First-principles data

indium monosulfide (InS) in P6₃/mmc, no. 194; PBE+D3(BJ); density 4.628 g/cm³; mean distance to the nearest neighbour 2.533 Å; lattice constant a 3.878 Å; lattice constant c 16.18 Å; mean distance from the S site to its 3 nearest neighbours 2.533 Å [experimental value: InS (Pnnm): density = 5.18 g/cm³]
WMoCoB₂ in Cmmm, no. 65; PBEsol; density 11.80 g/cm³; mean distance to the nearest neighbour 2.101 Å; lattice constant a 7.942 Å; lattice constant b 7.976 Å; lattice constant c 3.202 Å; mean distance from the Co site to its 4 nearest neighbours 2.262 Å
LiSn₂B₄ in Amm2, no. 38; rev-vdW-DF2; density 4.205 g/cm³; mean distance to the nearest neighbour 1.930 Å; lattice constant a 3.062 Å; lattice constant b 6.269 Å; lattice constant c 11.84 Å; mean distance from the B site to its 2 nearest neighbours 1.570 Å
InLiO in P4̄2m, no. 111; PBE; density 4.443 g/cm³; mean distance to the nearest neighbour 2.020 Å; lattice constant a 4.849 Å; lattice constant c 8.758 Å; mean distance from the Li site to its 2 nearest neighbours 1.866 Å
Sn₆SSe₃Te₂ in C2/m, no. 12; r2SCAN; density 6.008 g/cm³; mean distance to the nearest neighbour 2.992 Å; lattice constant a 18.85 Å; lattice constant b 4.320 Å; lattice constant c 8.635 Å; β of the conventional cell 103.6 °
rock-salt scandium monoselenide in Fm3̄m, no. 225; PBE; density 4.997 g/cm³; mean distance to the nearest neighbour 2.741 Å; lattice constant a 5.482 Å; mean distance from the Sc site to its 6 nearest neighbours 2.741 Å [experimental value: a = 5.437 Å (diffraction)]
Cr₂OSe in P4̄m2, no. 115, ferromagnetic (100) sheets with alternating magnetization; LDA; density 5.683 g/cm³; mean distance to the nearest neighbour 2.015 Å
SiC in P-6m2; PBEsol; density 3.712 g/cm³; mean distance to the nearest neighbour 2.082 Å; lattice constant a 2.847 Å; lattice constant c 2.556 Å; shortest distance from Si to another atom 2.082 Å [experimental value: SiC (4-layer polytype, P63mc): density = 3.21 g/cm³ (ceramic, sintered, mixed 4H/6H, powder with 0.6 wt% O)]
magnesium niobate (MgNb₂O₆) in P2/c, no. 13; PBEsol; density 4.884 g/cm³; mean distance to the nearest neighbour 1.879 Å; lattice constant a 14.16 Å; lattice constant b 5.795 Å; lattice constant c 5.075 Å; β of the conventional cell 91.20 ° [experimental value: MgNb2O6 (columbite, Pbcn): density = 5.04 g/cm³]
W₃MoSe₁₂ in P4/mmm, no. 123; PBEsol; density 5.669 g/cm³; mean distance to the nearest neighbour 2.441 Å; lattice constant a 9.768 Å; lattice constant c 4.897 Å; mean distance from the Se site to its 2 nearest neighbours 2.444 Å
zirconium silicate (ZrSiO₄) in Amm2, no. 38; LDA; density 2.227 g/cm³; mean distance to the nearest neighbour 1.695 Å; lattice constant a 9.387 Å; lattice constant b 5.799 Å; lattice constant c 10.04 Å [experimental value: ZrSiO4 (zircon (high), I41/amd): density = 4.68 g/cm³]
Ge5SiN8 in F-43m, -1% biaxial strain in the (001) plane; PBE; density 6.080 g/cm³; mean distance to the nearest neighbour 1.889 Å; shortest distance from Ge to its first shell of neighbours 1.888 Å; longest distance from Ge to its first shell of neighbours 2.043 Å; strain normal to the (001) plane 0.811 %
SnSi₂O₆ in C222, no. 21; PBEsol; density 3.073 g/cm³; mean distance to the nearest neighbour 1.654 Å; lattice constant a 5.217 Å; lattice constant c 5.874 Å; mean distance from the Sn site to its 4 nearest neighbours 1.928 Å
HfS2 in Fd-3m; PBEsol; density 6.091 g/cm³; mean distance to the nearest neighbour 2.528 Å; lattice constant a 10.19 Å; mean distance from the Hf site to its 6 nearest neighbours 2.528 Å [experimental value: HfS2 (hexagonal, P-3m1): density = 6.03 g/cm³ (theoretical density)]
Fe₂MnNi₉ in Cmmm, no. 65; PBEsol; density 8.994 g/cm³; mean distance to the nearest neighbour 2.456 Å; lattice constant a 4.947 Å; lattice constant b 14.83 Å; lattice constant c 3.497 Å; mean distance from the Mn site to its 12 nearest neighbours 2.486 Å
bcc vanadium; PBEsol; density 6.527 g/cm³; mean distance to the nearest neighbour 2.563 Å; lattice constant a 2.959 Å; mean distance from the V site to its 8 nearest neighbours 2.563 Å [experimental value: density = 6.1 g/cm³ (bcc), a = 3.027 Å (bcc, 293 K)]